wurtzite InP in P63mc, +3.6% uniaxial strain along [0001] by PBEsol => unit-cell edge length a 4.119 Å, lattice constant c 7.057 Å, ρ_calc 4.671 g cm⁻³, average nearest-neighbor distance 2.553 Å, d_min(P–first shell) 2.553 Å, largest P–ligand distance in the first coordination shell 2.599 Å [observed: InP (P63mc): a = 4.142, c = 6.801 Å (nanostructure, X-ray diffraction); unstrained InP (F-43m): density = 4.78 g/cm³ (single crystal, 298 K)]
bismuth scandium oxide (BiScO3) in #161, fixed BiFeO3 cell by PBE => average nearest-neighbor distance 2.093 Å, average Sc-site bond length (6 nearest neighbors) 2.082 Å